DFT results

When the neutral molybdenum vacancy in 2H-molybdenum diselenide (space group P63/mmc) (supercell of 24 atoms, under molybdenum-rich conditions) is calculated with DFT-LDA (remark: doubtful: it includes the strain energy of another functional's geometry), the E_form is 5.15 eV.

We ran PBE+D3(BJ) on N substituting for S (next to 3 Ti) in TiMoS4 (space group P-6m2) (1 in 16) (remark: doubtful: the average over energy may be far from the value at the Fermi level itself, and can even change the other way) and found that its density of states within about 0.4 eV of the Fermi energy is 0.194 states/eV per atom.

We ran DFT-LDA on orthorhombic FeNi2(110) surface (space group Pmmm) (8.1 Å thick) (remark: doubtful: it includes the strain energy of another functional's geometry) and found that its surface energy γ is 2.94 J/m2.

We ran PBE+D3(BJ) on orthorhombic Li2GaInO4 (space group C2221) and found that its electron band mass is 0.38 m_e.

When rhombohedral lanthanum oxyfluoride(0001) surface (space group R-3m) (13.4 Å thick) is calculated with SevenNet-0 (machine-learned potential), the surface energy γ is 0.81 J/m2.

We ran PBE0@PBE on the neutral gallium vacancy in orthorhombic AlGa2N3 (space group Imm2) (periodic cell with 30 atoms) and found that its computed largest energy gap near the Fermi level is 1.765 eV, its computed E_LUMO − E_HOMO is 1.488 eV, its total spin magnetic moment of the cell is 3 Bohr magnetons and its largest on-site spin moment is 0.233 Bohr magnetons. Experimentally, AlGa2N3 (alloy, P63mc) has a band gap of 4.09 eV (film, photoluminescence peak).

When orthorhombic Ti3CoPd2Ge3(010) surface (space group Amm2) (22.9 Å thick) is calculated with WC (remark: doubtful: it includes the strain energy of another functional's geometry), the surface energy γ is 2.21 J/m2.

We ran PET-OMAD-S (machine-learned potential) on the (100) surface of Ti2Ni2In (space group P42/mnm) (6.8 Å film) and found that its surface energy γ is 1.95 J/m2.

We ran GGA-PBEsol on tetragonal Cu2AlInSe4 (space group I-4) and found that its V/N is 22.6 Å³/atom.

When rhombohedral BiInSe3 (space group R3m) is calculated with PBE+D3(BJ), the hole conductivity effective mass (directional harmonic mean) is 0.396 m_e.

We ran GGA-PBEsol on the (010) surface of Ge3SSeTe (space group Cm) (5.9 Å film) and found that its average nearest-neighbor distance is 2.480 angstrom, its distance between the top and bottom atomic planes of the slab is 4.075 angstrom and its minimum interatomic distance is 2.227 angstrom.

When neutral hafnium on the molybdenum site in hexagonal HfMoN2 (space group P-6m2) (36-site supercell, all Δμ = 0 relative to the elemental phases) is calculated with revPBE (remark: doubtful: it includes the strain energy of another functional's geometry), the E_form is -3.93 eV.

When neutral indium on the aluminum site in trigonal InGaAlP3 (space group P3m1) (24-site supercell, all Δμ = 0 relative to the elemental phases) is calculated with GGA-PBE (remark: doubtful: it includes the strain energy of another functional's geometry), the E_form is 0.96 eV.

When the neutral cadmium vacancy (next to 2 S and 2 Se) in triclinic Cd3ZnS2Se2 (space group P1) (32-site supercell, all Δμ = 0 relative to the elemental phases) is calculated with PBE+D3(BJ) (remark: doubtful: it includes the strain energy of another functional's geometry), the E_form is 3.68 eV.

We ran optB88-vdW on hexagonal Re3Ni(0001) surface (space group P63/mmc) (4.4 Å thick) and found that its density of states within about 0.2 eV of the Fermi energy is 1.347 states/eV per atom.

When the (110) surface of zinc-blende ScN (space group F-43m) (5.1 Å film) is calculated with r2SCAN meta-GGA, the average nearest-neighbor distance is 2.036 angstrom, the distance between the top and bottom atomic planes of the slab is 3.295 angstrom and the minimum interatomic distance is 2.015 angstrom.